Calculated properties

According to r2SCAN+rVV10, 1T-HfS₂ (space group #164) has a maximum eigenvalue of the hole effective-mass tensor of 2.61 m_0, an energy separation between the highest and second-highest valence bands at the VBM k-point of 0.37 eV, a smallest vertical gap to the next band up among states near the conduction band edge of 2.72 eV and a smallest separation ΔE_min to the next band for near-edge hole states of 0.09 eV.
According to r2SCAN+rVV10, VSbO₅ (space group #11) (remark: or more) has a maximum eigenvalue of the hole effective-mass tensor of 50 m_0.
At the r2SCAN+rVV10 level, ZnGeSbP (space group #33) shows a maximum eigenvalue of the hole effective-mass tensor of 0.63 m_0, an energy separation between the highest and second-highest valence bands at the VBM k-point of 0.02 eV, a smallest vertical gap to the next band up among states near the conduction band edge of 0.14 eV, a smallest separation ΔE_min to the next band for near-edge hole states of 0.01 eV, an energy of the lowest opposite-spin conduction state above the conduction band minimum of 0.00 eV and a magnitude of the exchange splitting of the valence band edge of 0.00 eV.
According to r2SCAN+rVV10, CuBa₃Li₂As₃ (space group #187) has a maximum eigenvalue of the hole effective-mass tensor of 6.67 m_0, an energy separation between the highest and second-highest valence bands at the VBM k-point of 0.00 eV, a smallest vertical gap to the next band up among states near the conduction band edge of 0.01 eV, a smallest separation ΔE_min to the next band for near-edge hole states of 0.00 eV, an averaged effective mass of the heavier carrier type (electron or hole) of 0.80 m_0 and a contrast between the preferred directions of electrons and holes of 2.9.
At the r2SCAN+rVV10 level, hexagonal Na₃Sb (space group #194) shows a maximum eigenvalue of the hole effective-mass tensor of 3.87 m_0, an energy separation between the highest and second-highest valence bands at the VBM k-point of 0.00 eV, a smallest vertical gap to the next band up among states near the conduction band edge of 1.49 eV, a smallest separation ΔE_min to the next band for near-edge hole states of 0.00 eV, an energy of the lowest opposite-spin conduction state above the conduction band minimum of 0.00 eV and a magnitude of the exchange splitting of the valence band edge of 0.00 eV.
According to r2SCAN+rVV10, CaIr2P2 (space group P3221) has a maximum eigenvalue of the hole effective-mass tensor of 1.20 m_0, an energy separation between the highest and second-highest valence bands at the VBM k-point of 0.44 eV, a smallest vertical gap to the next band up among states near the conduction band edge of 0.15 eV, a smallest separation ΔE_min to the next band for near-edge hole states of 0.20 eV, an averaged effective mass of the heavier carrier type (electron or hole) of 1.05 m_0 and a contrast between the preferred directions of electrons and holes of 1.4.
At the r2SCAN+rVV10 level, defect chalcopyrite HgGa2S4 (space group I-4) shows a maximum eigenvalue of the hole effective-mass tensor of 1.13 m_0, an energy separation between the highest and second-highest valence bands at the VBM k-point of 0.00 eV, a smallest vertical gap to the next band up among states near the conduction band edge of 1.74 eV, a smallest separation ΔE_min to the next band for near-edge hole states of 0.00 eV and an averaged effective mass of the heavier carrier type (electron or hole) of 1.09 m_0.
At the r2SCAN+rVV10 level, half-Heusler IrHfSb shows a maximum eigenvalue of the hole effective-mass tensor of 0.51 m_0, an energy separation between the highest and second-highest valence bands at the VBM k-point of 0.00 eV, a smallest vertical gap to the next band up among states near the conduction band edge of 1.60 eV, a smallest separation ΔE_min to the next band for near-edge hole states of 0.00 eV and an averaged effective mass of the heavier carrier type (electron or hole) of 0.51 m_0.
At the r2SCAN+rVV10 level, CrRbSe₂ (space group #166) shows a maximum eigenvalue of the hole effective-mass tensor of 6.43 m_0, an energy separation between the highest and second-highest valence bands at the VBM k-point of 0.00 eV, a smallest vertical gap to the next band up among states near the conduction band edge of 0.76 eV and a smallest separation ΔE_min to the next band for near-edge hole states of 0.00 eV.
According to r2SCAN+rVV10, Mn₄Ca₂As₃P (space group #164) has a maximum eigenvalue of the hole effective-mass tensor of 1.36 m_0, an energy separation between the highest and second-highest valence bands at the VBM k-point of 0.00 eV, a smallest vertical gap to the next band up among states near the conduction band edge of 0.00 eV, a smallest separation ΔE_min to the next band for near-edge hole states of 0.00 eV, an energy of the lowest opposite-spin conduction state above the conduction band minimum of 0.00 eV and a magnitude of the exchange splitting of the valence band edge of 0.00 eV.
According to r2SCAN, CaSnI4 (space group Pmm2) has a maximum eigenvalue of the hole effective-mass tensor of 0.97 m_0, an energy separation between the highest and second-highest valence bands at the VBM k-point of 0.87 eV, a smallest vertical gap to the next band up among states near the conduction band edge of 1.24 eV, a smallest separation ΔE_min to the next band for near-edge hole states of 0.71 eV and a ⟨mh*⟩ parallel to the layers (r²SCAN) of 0.56 m_0.
According to r2SCAN+rVV10, hexagonal GeSb₂Te₄ has a maximum eigenvalue of the hole effective-mass tensor of 0.64 m_0, an energy separation between the highest and second-highest valence bands at the VBM k-point of 1.22 eV, a smallest vertical gap to the next band up among states near the conduction band edge of 0.00 eV, a smallest separation ΔE_min to the next band for near-edge hole states of 0.70 eV and a valence-band complexity factor of 1.3.
According to r2SCAN, SnSrS₃ (space group #62) has a maximum eigenvalue of the hole effective-mass tensor of 32.41 m_0, an energy separation between the highest and second-highest valence bands at the VBM k-point of 0.04 eV, a smallest vertical gap to the next band up among states near the conduction band edge of 0.00 eV, a smallest separation ΔE_min to the next band for near-edge hole states of 0.00 eV, an energy of the lowest opposite-spin conduction state above the conduction band minimum of 0.00 eV and a magnitude of the exchange splitting of the valence band edge of 0.00 eV.
According to r2SCAN, BiSr₂SbO₆ (space group #14) has a maximum eigenvalue of the hole effective-mass tensor of 3.48 m_0, an energy separation between the highest and second-highest valence bands at the VBM k-point of 0.00 eV, a smallest vertical gap to the next band up among states near the conduction band edge of 0.09 eV, a smallest separation ΔE_min to the next band for near-edge hole states of 0.00 eV, an energy of the lowest opposite-spin conduction state above the conduction band minimum of 0.00 eV and a magnitude of the exchange splitting of the valence band edge of 0.00 eV.
According to r2SCAN, rhombohedral BiAgSe₂ has a maximum eigenvalue of the hole effective-mass tensor of 0.323 m_0, an energy separation between the highest and second-highest valence bands at the VBM k-point of 0.58 eV and a conduction-band complexity factor of 1.4.
According to r2SCAN+rVV10, Nb₂IrAg₃S₆ (space group #166) (remark: or more) has a maximum eigenvalue of the hole effective-mass tensor of 50 m_0.
At the r2SCAN level, PbCaSr (space group #62) shows a maximum eigenvalue of the hole effective-mass tensor of 2.05 m_0, a DOS effective mass md* for holes of 0.95 m_0, an energy separation between the highest and second-highest valence bands at the VBM k-point of 0.39 eV, a smallest separation ΔE_min to the next band for near-edge hole states of 0.17 eV, a contrast between the preferred directions of electrons and holes of 69.7 and an averaged effective mass of the heavier carrier type (electron or hole) of 0.43 m_0.
According to r2SCAN+rVV10, NbOBr3 (space group Ama2) has a maximum eigenvalue of the hole effective-mass tensor of 11.76 m_0, an energy separation between the highest and second-highest valence bands at the VBM k-point of 0.84 eV, a smallest vertical gap to the next band up among states near the conduction band edge of 0.16 eV, a smallest separation ΔE_min to the next band for near-edge hole states of 0.14 eV, a lightest in-plane electron effective mass of 0.85 m_0 and an in-plane electron mass anisotropy m*_max/m*_min of 5.1.
At the r2SCAN+rVV10 level, CsGeIBr2 (space group Amm2) shows a maximum eigenvalue of the hole effective-mass tensor of 0.23 m_0, an energy separation between the highest and second-highest valence bands at the VBM k-point of 1.84 eV, a smallest vertical gap to the next band up among states near the conduction band edge of 0.32 eV, a smallest separation ΔE_min to the next band for near-edge hole states of 1.74 eV, an energy of the lowest opposite-spin conduction state above the conduction band minimum of 0.00 eV and a magnitude of the exchange splitting of the valence band edge of 0.00 eV.
According to r2SCAN, TiK₂TeO₆ (space group #225) has a maximum eigenvalue of the hole effective-mass tensor of 1.86 m_0, an energy separation between the highest and second-highest valence bands at the VBM k-point of 0.00 eV, a smallest vertical gap to the next band up among states near the conduction band edge of 0.83 eV, a smallest separation ΔE_min to the next band for near-edge hole states of 0.00 eV, an energy of the lowest opposite-spin conduction state above the conduction band minimum of 0.00 eV and a magnitude of the exchange splitting of the valence band edge of 0.00 eV.
According to r2SCAN+rVV10, LaTlSe₂ (space group #194) has a maximum eigenvalue of the hole effective-mass tensor of 0.50 m_0, an energy separation between the highest and second-highest valence bands at the VBM k-point of 0.88 eV, a smallest vertical gap to the next band up among states near the conduction band edge of 0.00 eV, a smallest separation ΔE_min to the next band for near-edge hole states of 0.69 eV, an energy of the lowest opposite-spin conduction state above the conduction band minimum of 0.00 eV and a magnitude of the exchange splitting of the valence band edge of 0.00 eV.
At the r2SCAN+rVV10 level, CaNH (space group #160) shows a maximum eigenvalue of the hole effective-mass tensor of 0.92 m_0, an energy separation between the highest and second-highest valence bands at the VBM k-point of 0.00 eV, a smallest vertical gap to the next band up among states near the conduction band edge of 4.34 eV, a smallest separation ΔE_min to the next band for near-edge hole states of 0.00 eV, an energy of the lowest opposite-spin conduction state above the conduction band minimum of 0.00 eV and a magnitude of the exchange splitting of the valence band edge of 0.00 eV.
According to r2SCAN, Cd₂LaNaO₄ (space group #15) has a maximum eigenvalue of the hole effective-mass tensor of 2.91 m_0, an energy separation between the highest and second-highest valence bands at the VBM k-point of 0.15 eV, a smallest vertical gap to the next band up among states near the conduction band edge of 2.66 eV and a smallest separation ΔE_min to the next band for near-edge hole states of 0.03 eV.
According to r2SCAN+rVV10, Al₂HgO₄ (space group #227) has a maximum eigenvalue of the hole effective-mass tensor of 1.15 m_0, an energy separation between the highest and second-highest valence bands at the VBM k-point of 0.00 eV, a smallest vertical gap to the next band up among states near the conduction band edge of 2.97 eV, a smallest separation ΔE_min to the next band for near-edge hole states of 0.00 eV, an energy of the lowest opposite-spin conduction state above the conduction band minimum of 0.00 eV and a magnitude of the exchange splitting of the valence band edge of 0.00 eV.
According to r2SCAN+rVV10, Cd₂CaAs₂ (space group #164) has a maximum eigenvalue of the hole effective-mass tensor of 0.60 m_0, an energy separation between the highest and second-highest valence bands at the VBM k-point of 0.00 eV, a smallest vertical gap to the next band up among states near the conduction band edge of 0.31 eV, a smallest separation ΔE_min to the next band for near-edge hole states of 0.00 eV and an averaged effective mass of the heavier carrier type (electron or hole) of 0.38 m_0.
According to r2SCAN, BeGeO3 (space group C2/m) (remark: or more) has a maximum eigenvalue of the hole effective-mass tensor of 50 m_0.
At the r2SCAN+rVV10 level, HfMgN₂ (space group #141) shows a maximum eigenvalue of the hole effective-mass tensor of 0.71 m_0, an energy separation between the highest and second-highest valence bands at the VBM k-point of 0.00 eV, a smallest vertical gap to the next band up among states near the conduction band edge of 2.07 eV, a smallest separation ΔE_min to the next band for near-edge hole states of 0.00 eV and a limited DOS effective mass of electrons of 0.37 m_0.
At the r2SCAN level, Be₂ZnBaO₄ (space group #190) shows a maximum eigenvalue of the hole effective-mass tensor of 1.78 m_0, an energy separation between the highest and second-highest valence bands at the VBM k-point of 0.00 eV, a smallest vertical gap to the next band up among states near the conduction band edge of 0.25 eV and a smallest separation ΔE_min to the next band for near-edge hole states of 0.00 eV.
At the r2SCAN+rVV10 level, Na₂TeO₃ (space group #14) shows a maximum eigenvalue of the hole effective-mass tensor of 7.00 m_0, an energy separation between the highest and second-highest valence bands at the VBM k-point of 0.20 eV, a smallest vertical gap to the next band up among states near the conduction band edge of 0.14 eV, a smallest separation ΔE_min to the next band for near-edge hole states of 0.00 eV, an energy of the lowest opposite-spin conduction state above the conduction band minimum of 0.00 eV and a magnitude of the exchange splitting of the valence band edge of 0.00 eV.
According to r2SCAN+rVV10, ZnTl₂Se₂ (space group #115) has a maximum eigenvalue of the hole effective-mass tensor of 0.45 m_0, an energy separation between the highest and second-highest valence bands at the VBM k-point of 0.71 eV, a smallest vertical gap to the next band up among states near the conduction band edge of 1.30 eV, a smallest separation ΔE_min to the next band for near-edge hole states of 0.48 eV, an energy of the lowest opposite-spin conduction state above the conduction band minimum of 0.00 eV and a magnitude of the exchange splitting of the valence band edge of 0.00 eV.
Measurements on WSe2 (2H (Bernal-stacked) bilayer, P63/mmc) find a hole mass of 0.38 m_e (few layers, 2 layers, scanning SET compressibility). At the r2SCAN level, 2H-WSe₂ (space group #194) shows a maximum eigenvalue of the hole effective-mass tensor of 0.95 m_0, an energy separation between the highest and second-highest valence bands at the VBM k-point of 0.84 eV, a smallest vertical gap to the next band up among states near the conduction band edge of 0.00 eV, a smallest separation ΔE_min to the next band for near-edge hole states of 0.36 eV and an averaged effective mass of the heavier carrier type (electron or hole) of 0.93 m_0.
According to r2SCAN, SnAlSbO₆ (space group #149) has a maximum eigenvalue of the hole effective-mass tensor of 23.52 m_0, an energy separation between the highest and second-highest valence bands at the VBM k-point of 0.48 eV, a minimum vertical separation between the two lowest conduction bands near the CBM of 4.68 eV and a smallest separation ΔE_min to the next band for near-edge hole states of 0.00 eV.